Simulation summary

At the r2SCAN+rVV10 level, gallium antimonate (P-42_1m) shows a rigidity modulus of 111 GPa and a Young's modulus E of 286 GPa.
At the r2SCAN level, Co2Ni3Pt9 (P2/m) (remark: the magnetic order is undecided) shows a site magnetic moment (max.) of 2.24 μ_B, a saturation magnetization of 0.59 T, an absolute value of the spin polarization at EF of 39 % and a ferromagnetic stabilization energy relative to the lowest competing magnetic order of 0.0 meV per magnetic atom.
According to r2SCAN, the (0001) surface plane of Hf3C2Sb2 (R-3m) has a surface formation energy of 0.0 J m-2.
At the r2SCAN level, Ta3W12MoN24 (Cm) shows a surface energy γ of the lowest-energy face in its most stable termination at the nitrogen-rich limit of 2.44 J m-2 and an electron work function for the energetically most favorable surface orientation and termination in the nitrogen-rich limit of 4.75 eV.
According to r2SCAN+rVV10, Ag3InF6 (P42/mcm) (remark: or more) has a hole effective mass in the heaviest direction of 50 m₀.
At the PBEsol level, the (211) surface of HfZn (Pm-3m) shows a surface formation energy of 2.1 J m-2.
At the HSE06 level, CsRbSiTe3 (C2/m) shows a calculated bandgap energy of 1.7 eV.
According to r2SCAN, the (201) surface plane of nickel digermanide (P4/mbm) (treated as non-magnetic) has a work function of 4.7 eV.
According to r2SCAN+rVV10, (CH4)(S8) (Imm2) has an E_form of -0.1 eV/atom.
According to HSE06, Tl3Ga3SiSe8 (P-42c) has a calculated bandgap energy of 2.0 eV.
According to r2SCAN, barium orthotellurate (P-1) has an energy gain on self-trapping of an excess electron of 1.08 eV, a self-trapped electron level depth of 2.61 eV and an electron self-trapping energy at a metal or metalloid site of 1.08 eV.
At the r2SCAN level, the (001) surface plane of TiV2Tc2 (I4/mmm) shows a surface formation energy of 3.0 J m-2.
At the HSE06 level, Cd6Zn(SH)S6Cl (Pmn2_1) shows a calculated direct gap Eg^dir of 2.44 eV and a calculated band gap with SOC of 2.43 eV.
According to r2SCAN, the (10-11) surface plane of CaCuAl (P-6m2) has a surface formation energy of 0.6 J m-2.
According to r2SCAN, YFe3Co2 (P6/mmm) has an atomic volume of 15 Å3/atom.
At the r2SCAN+rVV10 level, the (11-20) surface plane of zinc titanium nitride (P3m1) shows a surface formation energy of 1.7 J m-2.
According to r2SCAN, pyrochlore indium digermanate has an atomic volume of 10 Å3/atom. When In2Ge2O7 (C2/m) is measured, the volume is 12.73 Å³/atom (300 K, diffraction).
According to r2SCAN+rVV10, aluminium phosphide (Pbca) has a mass per unit volume of 2.32 g cm⁻³, an energy above the convex hull of competing phases of 46 meV atom⁻¹ and a cohesive energy of the solid of 4.34 eV/atom. Experiment gives AlP (F-43m) a density of 2.42 g/cm³. Experiment gives AlP (zincblende, F-43m) a cohesive energy of 198 kcal/mol.
According to r2SCAN, MgHfTi2 (P-3m1) has a magnetic moment of 0.0 μB/atom.
According to r2SCAN, the (111) surface plane of Hf2VSi2 (P4/mbm) has a work function of 4.3 eV.
According to PBEsol, the (100) surface plane of Ta3W8N18 (Amm2) has a surface formation energy of 2.2 J m-2.
According to r2SCAN, GaSi4C4N (C2) has a magnetic moment of 0.0 μB/atom.
According to r2SCAN+rVV10, the (100) surface plane of ZrNbTe8 (P4/mcc) has a surface formation energy of 0.3 J m-2.
At the PBEsol level, the (01-12) surface plane of Pt14CuGe (R3m) shows a surface formation energy of 1.7 J m-2.
At the r2SCAN level, TiTa5C4 (C2/m) shows an E_form of -0.7 eV/atom.
According to r2SCAN, ordered Rb0.5K0.5Si (I4_1/acd) has a mass per unit volume of 2.34 g cm⁻³, an energy above the convex hull of competing phases of 18 meV atom⁻¹ and a cohesive energy of the solid of 2.85 eV/atom.
At the r2SCAN level, Cu3HfTa3O12 (P2/c) shows a calculated bandgap energy of 0.0 eV.
According to r2SCAN, the (021) surface of Cu2Co2Te5Se (Pmmn) has a work function of 5.2 eV.
According to r2SCAN, the (10-11) surface plane of ScReC2 (P6_3/mmc) has a work function of 3.9 eV.
According to r2SCAN+rVV10, Bi4Se3S3 (Pmc21) has an ionisation energy of a hydrogen-like donor of 2.4 meV, a donor Bohr radius of 48.0 angstrom and an ε_static (point-charge screening) of 61.3.
At the r2SCAN+rVV10 level, MgAl3As3Te (P3m1) shows an E_form of -0.6 eV/atom.
According to r2SCAN, GaAlSiS4 (I-4) has a magnetic moment of 0.0 μB/atom.